DFT results

r2SCAN predicts that Ag4 Au3 Bi4 Cu1 (I-42m) (keeping the Ag$_4$CuAu$_3$Sb$_4$ lattice) (remark: without LO-TO splitting) has a highest zone-center phonon frequency of 152 cm-1. PET-OMat-S (machine-learned potential) gives Ba2 Co1 Cu2 O2 S2 (I4/mmm) (at a pressure of 12 GPa) (remark: doubtful: it relaxed to a cell whose proportions differ from the given one's by over 8%; without LO-TO splitting) a highest zone-center phonon frequency of 514 cm-1. PBEsol gives CuPd5As (P4/mmm) (remark: without LO-TO splitting) a highest zone-center phonon frequency of 247 cm-1. PBEsol predicts that Al2 B1 N2 P1 (Imm2) (remark: without LO-TO splitting) has a highest zone-center phonon frequency of 800 cm-1. SevenNet-l3i5 (machine-learned potential) predicts that YAu (Cmcm) (remark: without LO-TO splitting) has a highest zone-center phonon frequency of 142 cm-1. PET-MAD-S 1.6 (machine-learned potential) gives Zn5S3SeTe (Imm2) (remark: without LO-TO splitting) a highest zone-center phonon frequency of 313 cm-1. Hartree-Fock+SOC predicts that F4 Li1 Rh1 (Cmmm) (-1.2% axial strain in the [010] direction) (remark: without LO-TO splitting) has a highest zone-center phonon frequency of 609 cm-1. PBEsol predicts that Co2 Cu3 Ni1 Sn6 (R-3) (remark: without LO-TO splitting) has a highest zone-center phonon frequency of 253 cm-1. HSE12 predicts that zirconium monogermanide (ZrGe) (Cmcm) (+3% isotropic strain within the (001) plane) (remark: without LO-TO splitting) has a highest zone-center phonon frequency of 251 cm-1. r2SCAN predicts that KTl2NbSe4 (I-42m) (remark: without LO-TO splitting) has a highest zone-center phonon frequency of 312 cm-1. PBEsol predicts that Ge1 Pb3 Sn2 (P3m1) (remark: without LO-TO splitting) has a highest zone-center phonon frequency of 192 cm-1. PBEsol predicts that Pb1 S3 Sn2 (Immm) (remark: without LO-TO splitting) has a highest zone-center phonon frequency of 206 cm-1. PBEsol gives Hf1 Mg2 Zn2 Zr7 (I4mm) (under uniaxial strain of +3% in the [001] direction, other dimensions fixed) (remark: without LO-TO splitting) a highest zone-center phonon frequency of 221 cm-1. PBEsol gives L21 MnRh$_2$Al (remark: without LO-TO splitting) a highest zone-center phonon frequency of 308 cm-1. PET-OMAD-S (machine-learned potential) predicts that Al1 Ga1 Sb2 (Pmm2) (remark: without LO-TO splitting) has a highest zone-center phonon frequency of 327 cm-1. PET-OMat-S (machine-learned potential) predicts that Be4CdTe5 (I-4m2) (+0.8% uniaxial strain along [001]) (remark: without LO-TO splitting) has a highest zone-center phonon frequency of 505 cm-1. r2SCAN gives MnIr (Pmma) (remark: not the ground state; doubtful; without LO-TO splitting) a highest zone-center phonon frequency of 274 cm-1. GFN1-xTB (tight binding) predicts that WSSe (R3m) (+1.5% biaxial strain in the (0001) plane) (remark: doubtful: it relaxed to a cell whose proportions differ from the given one's by over 8%; without LO-TO splitting) has a highest zone-center phonon frequency of 411 cm-1. Measurements on WSSe (Janus 2H-type monolayer, P3m1) find a highest zone-centre phonon of 423 cm⁻¹ (monolayer, 10 K, Raman). PBEsol predicts that Cu2 Ge1 S2 Te1 (Imm2) (+1% axial strain in the [010] direction) (remark: without LO-TO splitting) has a highest zone-center phonon frequency of 356 cm-1. HSE06 gives I6 Sn1 Tl1 Y1 (P312) (remark: without LO-TO splitting) a highest zone-center phonon frequency of 160 cm-1. HSE06 predicts that Al1 In3 P2 Sb2 (P3m1) (keeping the Ga$_3$AlP$_2$Sb$_2$ lattice) (remark: without LO-TO splitting) has a highest zone-center phonon frequency of 497 cm-1. Stillinger-Weber (force field) predicts that Hg2Cd3S4Se (R3m) (+1% biaxial strain in the (0001) plane) (remark: without LO-TO splitting) has a highest zone-center phonon frequency of 370 cm-1. PET-OMat-S (machine-learned potential) gives Ge1 Pb5 Sn2 (Pm) (+4.5% equibiaxial strain in (001), other strain components zero) (remark: without LO-TO splitting) a highest zone-center phonon frequency of 143 cm-1. rVV10 predicts that S3 Sn2 Te1 (P-3m1) (remark: without LO-TO splitting) has a highest zone-center phonon frequency of 277 cm-1.